Computed values

Ni$_{3}$PtTi$_{4}$Si$_{4}$ [No. 6] | DFT (r2SCAN) | calculated energy gap: 0.00 eV
silver tetrafluoroaurate (AgAuF$_{4}$) [No. 140], (001) biaxial strain, ε = -2% | PET-OMat-S+D3(BJ) (machine-learned potential) | atomic volume: 14.8 Å^3/atom; vs expt.: unstrained AgAuF4 (I4/mcm): volume = 15.12 Å³/atom (diffraction)
Zn$_{3}$MgO$_{4}$ [No. 38] | rigid-ion Morse (force field) | atomic volume: 12.3 Å^3/atom
Zr$_{2}$SrBaO$_{6}$ [No. 38] | DFT-LDA (remark: doubtful: the result may have an error that comes from the set-up or the analysis) | conduction-band effective mass: 0.50 m_e
YBiGa2O6 [R3] | HSE06@PBE | calculated lowest direct bandgap: 4.420 eV
Ga$_{2}$NCl [No. 156] | DFT (r2SCAN) | calculated energy gap: 0.00 eV
ZnMgO$_{2}$ [No. 31], at 5 GPa | PET-MAD-S 1.6 (machine-learned potential) | atomic volume: 11.4 Å^3/atom
SiSn [No. 51], (100) biaxial strain, ε = -3.6% | DFT (PBEsol) | frequency of the lowest Γ-point optical mode (negative values denote imaginary frequencies): 23.17 cm^-1
AlY$_{2}$LaO$_{6}$ [No. 31] | DFT (r2SCAN) | formation energy per atom: -3.52 eV atom⁻¹
Ga$_{4}$Se$_{3}$S [No. 156] | MACE-MPA-0+D3(BJ) (machine-learned potential) | atomic volume: 24.2 Å^3/atom
yttrium nickel borocarbide (YNi$_{2}$B$_{2}$C) [No. 139] | DFT (PBEsol) | atomic volume: 10.6 Å^3/atom
Pb$_{2}$TaScGe$_{2}$ [No. 5], (100) biaxial strain, ε = +3% | DFT (PBE) | N(E) within ~0.2 eV of E$_{F}$: 0.472 states/eV per atom | strain energy per atom: 18.27 meV atom⁻¹ | mean in-plane stress (negative in compression): 4.321 GPa
sphalerite (zinc monosulfide), +2% biaxial strain in (111), no Poisson relaxation | DFT (PBEsol) (remark: doubtful) | mean in-plane stress (negative in compression): 3.296 GPa
Fe$_{2}$GeSi [No. 187] | DFT (PBE) | N(E) within ~0.4 eV of E$_{F}$: 0.779 states/eV per atom | spin polarisation of the electronic states near the Fermi level: -59.07 % | max. atomic spin moment m$_{s}$: 1.217 μ_B
ZnAuMn$_{2}$ [No. 123] | DFT (PBE) | lattice parameter a: 3.230 Å | length of lattice vector c: 5.812 Å | theoretical density: 10.19 g/cm³ | mean nearest-neighbor separation: 2.689 Å | minimum first-shell coordination distance d$_{min}$ of Mn: 2.671 Å | first-shell Mn bond distance (max.): 3.230 Å
CrNiAs2Se6 [C2], at 8 GPa | r2SCAN+rVV10 | net magnetic moment μ: 0.20 Bohr magnetons per atom
elemental phosphorus (P) [No. 64], (010) biaxial strain, ε = +0.8% | PBE+D4 | N(E) within ~0.2 eV of E$_{F}$: 0.039 states/eV per atom | strain energy per atom: 1.258 meV atom⁻¹ | mean in-plane stress (negative in compression): 1.341 GPa
Al$_{5}$Ta$_{3}$ [No. 123] | DFT (PBE) | frequency of the lowest Γ-point optical mode (negative values denote imaginary frequencies): 85.01 cm^-1
sulvanite copper niobium sulfide [No. 215] | AM05+U | hole conductivity effective mass (directional harmonic mean): 0.767 m_e
Ga$_{5}$PAs$_{4}$ [No. 82], (001) biaxial strain, ε = -1.5% | WC | atomic volume: 22.1 Å^3/atom
manganous sulfide (MnS) [No. 194], -2.4% [0001] uniaxial strain | DFT (PBE) (remark: doubtful) | N(E) within ~0.2 eV of E$_{F}$: 0.085 states/eV per atom
SnHfO$_{4}$ [No. 166] | HSE06@PBE | calculated lowest direct bandgap: 4.515 eV
Co$_{2}$RuTa [No. 123] | DFT (PBE) | frequency of the lowest Γ-point optical mode (negative values denote imaginary frequencies): 134.7 cm^-1
Sn$_{2}$KCsBr$_{6}$ [No. 123] | SevenNet-l3i5 (machine-learned potential) | atomic volume: 40.3 Å^3/atom